Formula & Space group & Case & Functional & Remark & Result & observed \\
\hline
α′-Ag$_{3}$In & No. 221 & - & GGA-PBE & - & lattice parameter a 4.236 Å; theoretical density 9.576 g cm⁻³; average nearest-neighbor distance 2.995 Å; shortest Ag–neighbor distance in the first coordination shell 2.995 Å; first-shell Ag bond distance (max.) 2.995 Å & a = 4.144 Å (diffraction) \\
CaFeO2 & P4/mmm & - & GGA-PBE & - & lattice parameter a 3.858 Å; c 3.210 Å; theoretical density 4.447 g cm⁻³; average nearest-neighbor distance 2.074 Å & a = 3.891, c = 3.354 Å (diffraction) \\
Ni$_{3}$Sb & No. 194 & (0001) in-plane biaxial strain of +0.5% & GGA-PBEsol & - & lattice parameter a 5.248 Å; c 4.191 Å; theoretical density 9.895 g cm⁻³; average nearest-neighbor distance 2.567 Å; shortest Ni–neighbor distance in the first coordination shell 2.552 Å; first-shell Ni bond distance (max.) 2.696 Å & - \\
Hf$_{3}$P$_{2}$S$_{3}$ & No. 189 & - & GGA-PBEsol & - & lattice parameter a 7.023 Å; c 3.499 Å; theoretical density 7.707 g cm⁻³; average nearest-neighbor distance 2.537 Å; shortest P–neighbor distance in the first coordination shell 2.767 Å; first-shell P bond distance (max.) 2.767 Å & - \\
Fe6TeSe5 & R3 & at 8 GPa & GGA-PBE & - & lattice parameter a 6.176 Å; theoretical density 7.473 g cm⁻³; average nearest-neighbor distance 2.417 Å; dilatation ΔV/V -10.75 % & - \\
HfPtS$_{4}$ & No. 10 & (100) in-plane biaxial strain of -1.5% & r2SCAN+D3(BJ) & - & lattice parameter a 5.855 Å; unit cell dimension b 3.540 Å; c 5.856 Å; theoretical density 6.868 g cm⁻³; average nearest-neighbor distance 2.433 Å; shortest S–neighbor distance in the first coordination shell 2.405 Å & - \\
NbAsI & No. 8 & -4.5% [100] uniaxial strain & GGA-PBE & - & lattice parameter a 18.66 Å; unit cell dimension b 3.612 Å; c 7.012 Å; theoretical density 6.222 g cm⁻³; average nearest-neighbor distance 2.627 Å; shortest Nb–neighbor distance in the first coordination shell 2.482 Å & - \\
MnMoGe$_{2}$ & No. 4 & - & GGA-PBE & - & lattice parameter a 4.928 Å; unit cell dimension b 4.876 Å; c 4.938 Å; theoretical density 8.290 g cm⁻³; average nearest-neighbor distance 2.490 Å; angle β between the conventional lattice vectors a and c 90.69 degrees & - \\
WMoO6 & Pmm2 & +2.4% biaxial strain in the (001) plane & GGA-PBE & - & lattice parameter a 3.882 Å; unit cell dimension b 7.715 Å; c 3.955 Å; theoretical density 5.269 g cm⁻³; average nearest-neighbor distance 1.850 Å; shortest W–neighbor distance in the first coordination shell 1.782 Å & - \\
LuCrO3 & Pnma & +2% biaxial strain in the (001) plane & GGA-PBEsol & not the ground state & lattice parameter a 5.604 Å; unit cell dimension b 7.574 Å; c 5.026 Å; theoretical density 8.560 g cm⁻³; average nearest-neighbor distance 2.021 Å; shortest Lu–neighbor distance in the first coordination shell 2.172 Å & LuCrO3 (orthorhombic perovskite (GdFeO3 type), Pnma): a = 5.502, b = 7.481, c = 5.179 Å (295 K, Pnma setting, neutron powder diffraction, on the paper's own axes) \\
CuInBr$_{2}$I$_{2}$ & No. 10 & - & PBE+D3(BJ) & - & lattice parameter a 6.429 Å; unit cell dimension b 4.109 Å; c 6.774 Å; theoretical density 5.499 g cm⁻³; average nearest-neighbor distance 2.699 Å; angle β between the conventional lattice vectors a and c 92.44 degrees & - \\
WSbI & P-6m2 & at 1.5 GPa & rev-vdW-DF2 & - & lattice parameter a 3.355 Å; c 14.47 Å; theoretical density 10.18 g cm⁻³; average nearest-neighbor distance 2.799 Å; shortest W–neighbor distance in the first coordination shell 2.784 Å; first-shell W bond distance (max.) 2.813 Å & - \\
Tl-1201 (Ba$_{2}$CuTlO$_{5}$) & - & (001) in-plane biaxial strain of +3% & GGA-PBE & - & lattice parameter a 3.955 Å; c 9.498 Å; theoretical density 6.959 g cm⁻³; average nearest-neighbor distance 2.246 Å; shortest Ba–neighbor distance in the first coordination shell 2.691 Å; first-shell Ba bond distance (max.) 2.865 Å & unstrained Ba2CuTlO5 (1021, tetragonal, P4/mmm): a = 3.869, c = 9.694 Å (ceramic, 298 K, powder x-ray diffraction) \\
Co$_{3}$Pd & No. 44 & (010) in-plane biaxial strain of -2.4% & GGA-PBEsol & - & lattice parameter a 2.503 Å; unit cell dimension b 8.320 Å; c 4.294 Å; theoretical density 10.52 g cm⁻³; average nearest-neighbor distance 2.469 Å; shortest Pd–neighbor distance in the first coordination shell 2.467 Å & - \\
CoAg & No. 187 & - & GGA-PBE & - & lattice parameter a 2.709 Å; c 4.598 Å; theoretical density 9.475 g cm⁻³; average nearest-neighbor distance 2.709 Å; shortest Co–neighbor distance in the first coordination shell 2.709 Å; first-shell Co bond distance (max.) 2.781 Å & - \\
Mg$_{2}$Zn$_{4}$S$_{3}$Te$_{3}$ & No. 156 & - & GGA-PBEsol & - & lattice parameter a 4.127 Å; c 20.14 Å; theoretical density 4.410 g cm⁻³; average nearest-neighbor distance 2.424 Å & - \\
AlGaNSb & Pc & - & GGA-PBE & - & lattice parameter a 6.573 Å; unit cell dimension b 7.901 Å; c 5.751 Å; theoretical density 5.170 g cm⁻³; average nearest-neighbor distance 2.119 Å; angle β between the conventional lattice vectors a and c 90.81 degrees & - \\
wolframite NiWO$_{4}$ & - & (001) in-plane biaxial strain of +1.5% & r²SCAN & - & lattice parameter a 4.655 Å; unit cell dimension b 5.748 Å; c 4.866 Å; theoretical density 7.818 g cm⁻³; average nearest-neighbor distance 1.883 Å; shortest Ni–neighbor distance in the first coordination shell 2.034 Å & NiWO4 (P2/c): a = 4.6, b = 5.666, c = 4.912 Å (powder X-ray diffraction, on the paper's own axes) \\
RuCo$_{4}$Si$_{10}$ & No. 12 & -1.5% [010] uniaxial strain & GGA-PBE & - & lattice parameter a 12.30 Å; unit cell dimension b 3.752 Å; c 9.266 Å; theoretical density 5.202 g cm⁻³; average nearest-neighbor distance 2.306 Å; shortest Co–neighbor distance in the first coordination shell 2.280 Å & - \\
PtReSe$_{4}$ & No. 156 & at a pressure of 0.5 GPa & rev-vdW-DF2 & - & lattice parameter a 3.614 Å; c 11.30 Å; theoretical density 9.054 g cm⁻³; average nearest-neighbor distance 2.529 Å; mean bond length between the Pt site and its 6 nearest neighbours 2.507 Å & - \\
NbReS4 & P-6m2 & at 6 GPa & r2SCAN+rVV10 & - & lattice parameter a 3.224 Å; c 11.34 Å; theoretical density 6.627 g cm⁻³; average nearest-neighbor distance 2.410 Å; mean bond length between the Nb site and its 6 nearest neighbours 2.440 Å & - \\
Pb$_{2}$TiSiO$_{6}$ & No. 123 & at a pressure of 2.5 GPa & GGA-PBE & - & lattice parameter a 5.374 Å; c 3.924 Å; theoretical density 8.592 g cm⁻³; average nearest-neighbor distance 2.029 Å; shortest Pb–neighbor distance in the first coordination shell 2.687 Å; first-shell Pb bond distance (max.) 2.733 Å & - \\
Mn$_{2}$IrCoGe$_{2}$ & No. 187 & - & GGA-PBEsol & - & lattice parameter a 4.148 Å; c 5.170 Å; theoretical density 10.91 g cm⁻³; average nearest-neighbor distance 2.426 Å & - \\
Sn$_{3}$GeSi$_{6}$ & No. 160 & - & GGA-PBEsol & - & lattice parameter a 4.088 Å; c 50.37 Å; theoretical density 4.080 g cm⁻³; average nearest-neighbor distance 2.447 Å & - \\